Simulation summary

Q: What does DFT (r2SCAN) give for Ag₈CuNi (space group Cmmm, No. 65)?
A: The formation energy per atom is 0.1 eV per atom.

Q: What does BLYP give for In₂SnSe₄ (space group C2/m, No. 12)?
A: The formation energy per atom is -0.4 eV per atom.

Q: What does SCAN+rVV10 give for Mg2ZnS3 (space group P-3m1)?
A: The formation energy per atom is -1.4 eV per atom.

Q: What does hybrid DFT (HSE06) give for NbSn₃S₈ (space group P-3m1, No. 164) (remark: doubtful: it includes the strain energy of another functional's geometry)?
A: The formation energy per atom is -0.5 eV per atom.

Q: What does DFT-PBEsol give for ScHf₂Ir₃ (space group P4/mmm, No. 123)?
A: The formation energy per atom is -0.9 eV per atom.

Q: What does BLYP give for Zr2Ga (space group I4/mmm) (remark: doubtful: it includes the strain energy of another functional's geometry)?
A: The formation energy per atom is -0.3 eV per atom.
In experiments on Zr2Ga (I4/mcm), the formation enthalpy is -160 kJ/mol, or -0.553 eV per atom (give or take 0.022, by direct synthesis calorimetry).

Task: estimate the DFT (r2SCAN) result for SrPtH₂ (space group R-3m, No. 166).
Answer: formation energy per atom -0.7 eV per atom

Task: estimate the MACE-MPA-0 (machine-learned potential) result for ScPdNiIn (space group F-43m, No. 216).
Answer: formation energy per atom -0.6 eV per atom

Q: What does SevenNet-0+D3(BJ) (machine-learned potential) give for CsPdO₆Br (space group P312, No. 149)?
A: The formation energy per atom is -0.3 eV per atom.

Q: What does r²SCAN+rVV10 give for Zr₂SnS₆ (space group C2/m, No. 12)?
A: The formation energy per atom is -1.4 eV per atom.

Q: What does PET-OMAD-S (machine-learned potential) give for KBiSTe (space group R3m)?
A: The formation energy per atom is -0.7 eV per atom.

Task: estimate the DFT (r2SCAN) result for Al₃B₂As₅ (space group I-4m2, No. 119).
Answer: formation energy per atom -0.2 eV per atom

Task: estimate the DFT-PBEsol result for La₃Fe₂RuCo₆ (space group C2/m, No. 12) (remark: doubtful: it relaxed to a cell whose proportions differ from the given one's by over 8%).
Answer: formation energy per atom 0.0 eV per atom

Q: What does hybrid DFT (HSE06) give for Ga₅N₂Sb₃ (space group R3m, No. 160)?
A: The formation energy per atom is 0.2 eV per atom.

Q: What does r²SCAN+D3(BJ) give for K2SbBr5 (space group C2) (remark: doubtful: it includes the strain energy of another functional's geometry)?
A: The formation energy per atom is -1.5 eV per atom.

Task: estimate the MACE-MPA-0 (machine-learned potential) result for La2Ag2ZnHgGa4 (space group C222).
Answer: formation energy per atom -0.5 eV per atom

Task: estimate the DFT (r2SCAN) result for KNa₂H₂F (space group Amm2, No. 38).
Answer: formation energy per atom -1.1 eV per atom

Task: estimate the r²SCAN+D3(BJ)-ATM result for MgGa₄P₄S (space group R3m, No. 160) (remark: doubtful: it includes the strain energy of another functional's geometry).
Answer: formation energy per atom -0.7 eV per atom

Task: estimate the DFT-PBEsol result for HfZr4TaN6 (space group P3m1).
Answer: formation energy per atom -1.8 eV per atom

Q: What does hybrid DFT (HSE06) give for PdInSn (space group Ima2, No. 46)?
A: The formation energy per atom is -0.5 eV per atom.

Task: estimate the WC result for SrMg2Pd (space group R3m) (remark: doubtful: it includes the strain energy of another functional's geometry).
Answer: formation energy per atom -0.3 eV per atom

Task: estimate the BLYP result for HfSiC2 (space group P3m1) (remark: doubtful: it includes the strain energy of another functional's geometry).
Answer: formation energy per atom -0.2 eV per atom

Q: What does r²SCAN+SOC give for CdAu₂Al (space group P4/mmm, No. 123)?
A: The formation energy per atom is -0.2 eV per atom.

Q: What does AM05 give for W₃TaN₄ (space group Pm, No. 6) (remark: doubtful: it includes the strain energy of another functional's geometry)?
A: The formation energy per atom is -0.4 eV per atom.

Task: estimate the GAM result for PbCdSe₂ (space group P4/nmm, No. 129).
Answer: formation energy per atom -0.4 eV per atom

Q: What does DFT (r2SCAN) give for CsPd₂H (space group Fd-3m, No. 227)?
A: The formation energy per atom is -0.2 eV per atom.

Task: estimate the GAM result for ScHfN₂ (space group P6₃/mmc, No. 194).
Answer: formation energy per atom -1.2 eV per atom

Q: What does MACE-MPA-0 (machine-learned potential) give for Zr₄CB₃ (space group P2/m, No. 10)?
A: The formation energy per atom is -0.5 eV per atom.

Task: estimate the hybrid DFT (HSE06) result for Ca₂MgNAs (space group P4/mmm, No. 123).
Answer: formation energy per atom -1.1 eV per atom

Q: What does DFT (r2SCAN) give for Zr₂AuZn (space group P4mm, No. 99)?
A: The formation energy per atom is -0.4 eV per atom.

Task: estimate the r²SCAN+rVV10 result for ZrRhCo4 (space group F-43m).
Answer: formation energy per atom -0.3 eV per atom

Task: estimate the PET-OMat-S+D3(BJ) (machine-learned potential) result for AlIn3S6 (space group Cm).
Answer: formation energy per atom -0.7 eV per atom